{"compound": "rhombohedral Sb₄Se₃", "space_group": "R3̄m, #166", "system": "biaxially strained by +1.5% in the (0001) plane", "method": "rev-vdW-DF2", "volume [Å³/atom]": 29}
{"compound": "rhombohedral Sc₂V₃Rh intermetallic", "space_group": "R3̄m, #166", "method": "r2SCAN", "volume [Å³/atom]": 16}
{"compound": "orthorhombic indium aluminum phosphide (InAl₃P₄)", "space_group": "Amm2, #38", "system": "biaxially strained by +2% in the (100) plane", "method": "MACE-MPA-0 (machine-learned potential)", "volume [Å³/atom]": 23}
{"compound": "NiCuSn2", "space_group": "P21/m", "method": "PBEsol", "volume [Å³/atom]": 17}
{"compound": "tetragonal Na₂SiMoN₄", "space_group": "I4̄, #82", "system": "biaxially strained by +1.5% in the (001) plane", "method": "PET-OMAD-S+D3(BJ) (machine-learned potential)", "volume [Å³/atom]": 13}
{"compound": "cubic Cd₄Te₃Se", "space_group": "P4̄3m, #215", "system": "biaxially strained by +1.6% in the (001) plane", "method": "PBEsol", "volume [Å³/atom]": 33}
{"compound": "monoclinic Li₂AgTaSeS₃", "space_group": "Cc, #9", "method": "PBEsol", "volume [Å³/atom]": 26}
{"compound": "BC8 Si", "experimental value": "volume = 18.26 Å³/atom (diffraction)", "method": "HSE06", "volume [Å³/atom]": 18}
{"compound": "orthorhombic InAlPAs", "space_group": "Pmm2, #25", "method": "PET-OMAD-S (machine-learned potential)", "volume [Å³/atom]": 24}
{"compound": "HfZrTaSe6", "space_group": "P3m1", "method": "rev-vdW-DF2", "volume [Å³/atom]": 24}
{"compound": "trigonal PbZn₂SeTe₂", "space_group": "P3m1, #156", "system": "at 2 gigapascals", "method": "r2SCAN", "volume [Å³/atom]": 30}
{"compound": "tetragonal Zn₃Se₂Te", "space_group": "I4̄m2, #119", "system": "+2% uniaxial strain parallel to [100]", "method": "Stillinger-Weber (force field)", "volume [Å³/atom]": 25}
{"compound": "Hf2O", "space_group": "P-3m1", "method": "mBEEF", "volume [Å³/atom]": 15}
{"compound": "hexagonal chromium vanadium tungsten nitride (CrV₂WN₄)", "space_group": "P6̄m2, #187", "method": "r2SCAN", "volume [Å³/atom]": 9}
{"compound": "tetragonal gold silver indium antimonide (Au₃AgIn₃Sb₂)", "space_group": "I4̄m2, #119", "method": "PET-OMAD-S (machine-learned potential)", "volume [Å³/atom]": 23}
{"compound": "triclinic C₅H₁₀N₂NiO₈", "space_group": "P1̄, #2", "experimental value": "volume = 9.37 Å³/atom (200 K, diffraction)", "method": "r2SCAN+rVV10", "volume [Å³/atom]": 9}